Calculated properties

MgCdZn4O6 (P2/m) by DFT-PBEsol (remark: without LO-TO splitting) => ω$_{max}$(Γ) 534 cm^-1
cubic AgBr$_6$Cs$_2$In by DFT-PBE (remark: without LO-TO splitting) => ω$_{max}$(Γ) 157 cm^-1
Ga$_5$InN$_6$ (P3m1) by DFT-HSE06 => computed lowest direct bandgap 2.136 eV
GeHfN$_8$Si$_2$Zn$_4$ (P1) by PET-OMat-S (machine-learned potential) => wavenumber of the lowest-lying optical phonon at the Brillouin zone centre (negative if imaginary) 111.1 cm^-1
Al$_2$LaO$_6$Y (R32), (0001) in-plane biaxial strain of +1%, no out-of-plane cell relaxation by DFT-PBE => average nearest-neighbor distance 2.017 angstrom, shortest Y–X distance (X in the first shell) 2.302 angstrom, longest Y bond length in the first coordination shell 2.302 angstrom
GaInSSe (P3m1) by HSE06@PBE => computed lowest direct bandgap 1.388 eV
MgO$_3$Zn$_2$ (P3m1), (0001) in-plane biaxial strain of +1.5%, no out-of-plane cell relaxation by HSE06@PBE => computed bandgap energy 2.9 eV; vs lab value: MgO3Zn2 (alloy, P63mc): band gap 3.99 eV (film, optical transmission)
Al4P3As (R3m), +6.75% shear strain between [1-100] and [0001] by r2SCAN+D3(BJ) => CBM effective mass 0.33 mₑ
Cd2SSe (P-4m2), -2% uniaxial strain along [100] by HSE06@PBE => computed bandgap energy 1.4 eV
In6AlAs7 (R3m) by PBEsol+D3 => V/N 27 Å3/atom
MnS (R-3m) by PET-OMat-S (machine-learned potential) => V/N 15 Å3/atom; vs lab value: MnS (F-43m): volume 21.95 Å³/atom (diffraction)
C$_4$GeSi$_4$Sn (Imm2) by r2SCAN+rVV10 (remark: doubtful: it includes the strain energy of another functional's geometry) => enthalpy of formation 0.0 eV/atom